Calculated properties

HfTiCCl2 in P3m1, trigonal
functional: r2SCAN+rVV10
energy of formation: -1.69 eV per atom

ilmenite-type zinc metatitanate
functional: r²SCAN
density: 5.20 g/cm³
energy above competing phases: 9 meV/atom
cohesive energy: 5.59 eV/atom
experiment: density 5.12 g/cm³ (298 K)

LiNiAlSi in F-43m, cubic
functional: GGA-PBEsol
resistivity at 300 K of a square wire 8 nm wide: 32.0 μΩ cm

BaN6 in P63/m
functional: GGA-PBEsol
calculated band gap: 0.00 eV

W2Tc2Al11 in P-1, triclinic
functional: r2SCAN, from the Fermi surface
mean plasma frequency: 1.87 eV

TlGeCl3 in R3c
functional: r²SCAN
energy of formation: -1.04 eV per atom

CaInCl3 in R-3, rhombohedral
functional: r2SCAN+rVV10
density: 2.78 g/cm³
energy above competing phases: 54 meV/atom
cohesive energy: 3.79 eV/atom

Na2Ga2S3 in C2/m
functional: r²SCAN
remark: without LO-TO splitting
top optical phonon: 364 cm⁻¹

LiNiSb in P-43m, cubic
functional: r2SCAN, from the optical spectrum
plasma energy of the free electrons: 3.92 eV

NaCl-type thorium monoantimonide
functional: linear response in PBEsol
electron-phonon coupling λ: 0.30

NaZnP in P4/nmm, tetragonal
functional: r²SCAN
volume: 18.6 Å³ per atom

Hg2I2ClF in Cm, monoclinic
functional: rev-vdW-DF2
density: 6.45 g/cm³

Lu3ThSn2C2 in P3m1, trigonal
functional: GGA-PBEsol
net moment: 0.00 μB per atom

Ta2FeH2 in I4/mmm, tetragonal, double counting: fixed, kelvin: 600
functional: PBEsol+DMFT at 600 K with a fixed double counting
magnetic ions' share of the states at the poorer edge of the gap by DMFT, taken as 0 if there is no gap or a wide band sets it: 0.0 %

Co2NiBeSi4 in R-3m, rhombohedral
functional: r²SCAN
density: 5.32 g/cm³
energy above competing phases: 35 meV/atom
cohesive energy: 4.98 eV/atom
states at Fermi level: 0.30 per eV per atom

triclinic bismuth niobate
functional: HSE
calculated least direct gap: 3.85 eV
experiment: optical gap 3.36 eV (at an unstated temperature, by diffuse reflectance, on a polycrystal)

CoAuO2 in P6_3/mmc, hexagonal, temperature: 300
functional: Boltzmann equation in PET-OMat (on a structure that the potential relaxed and DFT didn't)
mean lattice thermal conductivity at 300 K by the Boltzmann equation in a learned potential: 58.40 W/(m K)
lattice thermal conductivity in its best direction at 300 K by the Boltzmann equation in a learned potential: 63.80 W/(m K)
lattice thermal conductivity in its worst direction at 300 K by the Boltzmann equation in a learned potential: 47.5 W/(m K)
ratio of the best direction's lattice thermal conductivity to the worst's at 300 K by the Boltzmann equation in a learned potential: 1.34
mean lattice thermal conductivity with one isotope of each element at 300 K by the Boltzmann equation in a learned potential: 58.40 W/(m K)
mean width of the phonons, as a share of their frequency, at 300 K by the Boltzmann equation in a learned potential: 0.5 %

LaHfP2 in R-3m, rhombohedral
functional: r²SCAN
energy of formation: -1.60 eV per atom

SrCa2CdO4 in Cmmm, orthorhombic
functional: r2SCAN, averaged at 300 K
mean hole mass: 1.30 mₑ

Mg3BeAl3Si2 in P-62m
functional: r²SCAN
energy of formation: -0.03 eV per atom

CuReO3F2 in P2_1/m, monoclinic
functional: HSE
calculated band gap: 1.18 eV

Ho2Zr2O7 in Fd-3m
functional: r²SCAN
density: 7.28 g/cm³
energy above competing phases: 68 meV/atom

Sr2GeTe in Cmcm
functional: r2SCAN, from the Fermi surface
mean plasma frequency: 1.86 eV

AgGaSiSe4 in Pc, monoclinic
functional: TASK
calculated excess of the least direct gap over the band gap in TASK: 0.13 eV